Calculated properties

crystal & symmetry & system & expt. & theory & remark & result \\
\hline
B2 CoFe & Pm$\bar{3}$m, No. 221 & (110)-oriented surface, 4.0 Å film & - & DFT-PBE & - & electron work function 4.73 eV \\
ordered SnS$_{1.5}$Se$_{0.5}$ & P3m1, No. 156 & Ge at the Sn position (next to 3 S and 3 Se), 1 in 8 & - & DFT (LDA) & doubtful: it includes the strain energy of another functional's geometry & substitutional energy 0.64 eV \\
Pt$_{3}$Au$_{2}$Cu & C2/m, No. 12 & (100)-oriented surface, 4.3 Å film & - & BLYP & doubtful & near-Fermi-level density of states (DOS, window half-width ≈ 0.2 eV) 0.923 states/eV per atom \\
BaPd$_{2}$PAs & P4/mmm, No. 123 & neutral Pd on the P site, 30-atom cell & - & DFT-PBEsol & doubtful & near-Fermi-level density of states (DOS, window half-width ≈ 0.4 eV) 0.485 states/eV per atom \\
Zn$_{2}$CdHg$_{3}$Te$_{6}$ & Cm, No. 8 & (010)-oriented surface, 13.4 Å film & - & DFT-PBEsol & - & surface formation energy 0.19 J m⁻² \\
orthorhombic platinum monosilicide & - & (001)-oriented surface, 11.9 Å film & PtSi (Pnma): work function 4.97 eV & DFT-PBEsol & - & electron work function 4.77 eV \\
NaYC$_{2}$O$_{6}$ & C2, No. 5 & B at the C position, 1 in 6 & - & DFT (LDA) & - & total spin moment m$_{s}$ of the cell 1 Bohr magnetons; largest atomic spin magnetic moment 0.417 Bohr magnetons \\
titanium(IV) selenide & - & isolated sheet & - & DFT-HSE06 & - & computed band gap E$_{g}$ 1.48 eV \\
AgCuAl$_{3}$ & P3m1, No. 156 & (11$\bar{2}$0)-oriented surface, 8.4 Å film & - & DFT-PBE & - & near-Fermi-level density of states (DOS, window half-width ≈ 0.2 eV) 0.336 states/eV per atom \\
In2Ga2S3Se & P3m1 & neutral Ga vacancy (site 1 of 2), under +1.5% of biaxial strain in the (0001) plane, 32-atom cell & - & PBE+D4 & doubtful & total spin moment m$_{s}$ of the cell 0.244 Bohr magnetons; largest atomic spin magnetic moment 0.030 Bohr magnetons \\
CdBeSeTe & P3m1, No. 156 & (11$\bar{2}$0)-oriented surface, 6.2 Å film & - & DFT-PBE & - & mean NN distance 2.349 angstrom; height difference between the highest and lowest nuclei in the film 4.583 angstrom; separation of the closest pair of atoms 2.138 angstrom \\
KLaZr$_{2}$O$_{6}$ & I$\bar{4}$2m, No. 121 & - & - & DFT-r2SCAN & - & cell volume per atom 13.9 Å^3/atom \\
Sc3Al2N5 & Immm & (010) surface, 6.6 Å film & - & DFT-PBE & - & surface formation energy 1.03 J m⁻² \\
ordered Sn$_{0.75}$Ge$_{0.25}$O$_{2}$ & Cmmm, No. 65 & neutral vacant Sn site (site 1 of 2), 48-atom cell, from the pure elements & - & DFT-r2SCAN & - & E$_{form}$ 13.08 eV \\
WSSe & P$\bar{3}$m1, No. 164 & neutral vacant S site, under +1.5% of biaxial strain in the (0001) plane (on the ordered crystal's own axes), 24-atom cell, from the pure elements & - & DFT (LDA) & doubtful: it includes the strain energy of another functional's geometry & E$_{form}$ 3.98 eV \\
Ge$_{2}$SiC & P3m1, No. 156 & (11$\bar{2}$0)-oriented surface, 5.3 Å film & - & DFT (LDA) & - & near-Fermi-level density of states (DOS, window half-width ≈ 0.2 eV) 0.550 states/eV per atom \\
SnGeSe2 & Pmc21 & sheet, 2 layers & - & rev-vdW-DF2 & - & mean NN distance 2.634 angstrom; thickness excluding van der Waals radii 8.452 angstrom; average interlayer distance d 5.630 angstrom \\
magnesium germanium nitride & P3m1, No. 156 & Bi at the Ge position, under -0.5% of biaxial strain in the (0001) plane (on the ordered crystal's own axes), 1 in 9 & MgGeN2 (Pna21): band gap 4.28 eV (film, optical transmittance) & DFT-PBE & doubtful: the moment doesn't fit the electron count, so bands are partly filled on this k-mesh & computed widest gap in the density of states around E$_{F}$ 0.374 eV; computed energy gap between occupied and unoccupied states 0.000 eV \\
SnPbGeSi & Pmm2, No. 25 & - & - & r2SCAN+SOC & doubtful: it includes the strain energy of another functional's geometry & ΔH$_{mix}$ relative to Sn$_{2}$GeSi (Pmm2) and Pb$_{2}$GeSi (Pmm2) 20.25 meV per atom \\
Hf$_{2}$Ti$_{2}$CN$_{3}$ & R3m, No. 160 & neutral vacant Hf site (next to 6 N), 32-atom cell & - & DFT-PBE & - & near-Fermi-level density of states (DOS, window half-width ≈ 0.4 eV) 0.297 states/eV per atom \\
Mg$_{6}$CdHgF$_{16}$ & C2/m, No. 12 & - & - & DFT-r2SCAN & - & D$_{calc}$ 4.411 g/cm3; mean NN distance 1.997 angstrom; unit-cell edge length a 9.400 angstrom; b lattice parameter 6.242 angstrom; lattice constant c 10.81 angstrom; angle between the a and c axes of the conventional cell 115.2 deg \\
SrPd$_{2}$As$_{2}$ & I4/mmm, No. 139 & - & - & WC & - & near-Fermi-level density of states (DOS, window half-width ≈ 0.4 eV) 0.416 states/eV per atom \\
MgZn$_{4}$S$_{3}$Se$_{2}$ & R3m, No. 160 & - & - & LDA+U & - & computed widest gap in the density of states around E$_{F}$ 1.271 eV; computed energy gap between occupied and unoccupied states 1.271 eV \\
Al$_{2}$NP & R3m, No. 160 & (11$\bar{2}$0)-oriented surface, 8.6 Å film & - & DFT-PBE & - & CBM depth below vacuum 4.42 eV \\
δ-titanium(III) nitride & - & - & - & DFT-PBEsol & - & near-Fermi-level density of states (DOS, window half-width ≈ 0.4 eV) 0.398 states/eV per atom \\
Ge$_{2}$BiSb$_{3}$Te$_{5}$Se$_{3}$ & Cm, No. 8 & - & - & PET-OMat-S (machine-learned potential) & - & ΔH$_{f}$ -0.10 eV atom⁻¹ \\
ordered Hf$_{0.25}$Ti$_{0.75}$Si$_{2}$ & C222, No. 21 & As at the Si position (next to 5 Si and 5 Ti), 1 in 24 & - & DFT-r2SCAN & - & substitutional energy -0.12 eV \\
wurtzite AlAs & P63mc & (10-10) surface, 10.3 Å film & - & PBE+D3(BJ) & doubtful: it includes the strain energy of another functional's geometry & surface formation energy 0.90 J m⁻² \\
gadolinium dodecaboride & Fm$\bar{3}$m, No. 225 & - & - & r2SCAN+rVV10 & - & near-Fermi-level density of states (DOS, window half-width ≈ 0.4 eV) 0.076 states/eV per atom; spin polarization P close to the Fermi level -9.17 %; largest atomic spin magnetic moment 6.729 Bohr magnetons \\
Al$_{3}$As$_{2}$Sb & I$\bar{4}$m2, No. 119 & - & - & DFT-PBE & - & unit-cell edge length a 4.170 angstrom; lattice constant c 17.69 angstrom \\
monoclinic zirconium(IV) oxide & P2$_{1}$/c, No. 14 & Cl at the O position (4-fold site), 1 in 16 & - & DFT-PBE & - & total spin moment m$_{s}$ of the cell 1 Bohr magnetons; largest atomic spin magnetic moment 0.221 Bohr magnetons \\
ordered Ge$_{1.5}$Si$_{1.5}$N$_{4}$ & Pm, No. 6 & - & - & DFT-r2SCAN & - & computed widest gap in the density of states around E$_{F}$ 3.552 eV; computed energy gap between occupied and unoccupied states 3.552 eV \\